Computed values

Formula; Space group; measured; Theory; Result
KAg2PS4; I-42m; a = 6.647, c = 8.169 Å (diffraction); HSEsol; "unit cell dimension a 6.531 Å; c 8.279 Å"
Li2PbGeS4; I-42m; -; optB86b-vdW; ΔH_f -0.88 eV atom⁻¹